Calculated properties

Compound & Symmetry & System & Method & Remark & V/N [A^3/atom] & measured \\
\hline
ZnZrNi2 & P4/mmm & - & TPSS & - & 13.9 & - \\
Cd$_2$Hg$_3$S$_5$ & R3m, #160 & - & PET-MAD-S 1.6+D3(BJ) (machine-learned potential) & - & 25.4 & - \\
post-perovskite CaO$_3$Pt & - & - & r2SCAN & - & 11.4 & volume = 11.40 Å³/atom (diffraction) \\
InOScYb$_2$ & P4/mmm, #123 & - & HSEsol & - & 20.3 & - \\
AsCaMgSbSr & Cmc2$_1$, #36 & - & PBEsol & - & 28.8 & - \\
MgPd2Sn & Fm-3m & - & r2SCAN & - & 16.7 & - \\
Be$_4$CsP$_3$ & P4/mmm, #123 & under an applied pressure of 4 GPa & LDA & - & 15.0 & - \\
CoGaPtZn & F$\bar{4}$3m, #216 & - & AM05 & not the ground state & 12.9 & - \\
BaOSZn & Cmcm, #63 & - & r2SCAN & - & 19.5 & volume = 19.47 Å³/atom (240 K, diffraction) \\
NbO$_4$Tl$_3$ & Imm2, #44 & - & MACE-MPA-0 (machine-learned potential) & - & 24.1 & - \\
AsGa$_2$P & P3m1, #156 & - & MACE-MPA-0+D3(BJ) (machine-learned potential) & - & 21.6 & - \\
AlC$_2$CsO$_6$ & R$\bar{3}$, #148 & - & LDA & - & 12.4 & - \\